Simulation summary

| Compound | Space group | System | experimental value | Functional | Result |
|---|---|---|---|---|---|
| tetragonal TiNbCuRuAl₄ | P4̄m2 | +3% uniaxial strain along [100] | - | GGA-PBE | c-axis lattice parameter 15.97 Å; ρ 5.586 g cm⁻³; average nearest-neighbor distance ⟨d_NN⟩ 2.727 Å; smallest first-neighbour distance of niobium 2.725 Å; maximum first-shell Nb–neighbour separation r_max 2.895 Å; mean transverse strain ε_trans -1.050 % |
| stannite-type Cu₂ZnSnSe₄ | - | +1.5% biaxial strain in the (100) plane | unstrained Cu2ZnSnSe4 (I-42m): a = 5.688, c = 11.401 Å (powder XRD); unstrained Cu2ZnSnSe4 (stannite, I-42m): density = 5.675 g/cm³ (300 K, X-ray) | GGA-PBE | c-axis lattice parameter 11.70 Å; ρ 5.380 g cm⁻³; average nearest-neighbor distance ⟨d_NN⟩ 2.474 Å; smallest first-neighbour distance of zinc 2.516 Å; maximum first-shell Zn–neighbour separation r_max 2.516 Å; strain component in the direction normal to (100) -1.848 % |
| SiGa | I-4m2 | - | - | GGA-PBEsol | c-axis lattice parameter 2.692 Å; ρ 4.909 g cm⁻³ |
| wurtzite GaP | P63mc | +2% biaxial strain in the (10-10) plane | GaP (P63mc): a = 3.842, c = 6.335 Å (nanostructure, synchrotron X-ray diffraction); unstrained GaP (cubic -43m, F-43m): density = 4130 kg/m³ | GGA-PBEsol | c-axis lattice parameter 6.441 Å; ρ 4.047 g cm⁻³; average nearest-neighbor distance ⟨d_NN⟩ 2.358 Å; smallest first-neighbour distance of gallium 2.358 Å; maximum first-shell Ga–neighbour separation r_max 2.398 Å; strain component in the direction normal to (101̄0) -1.041 % |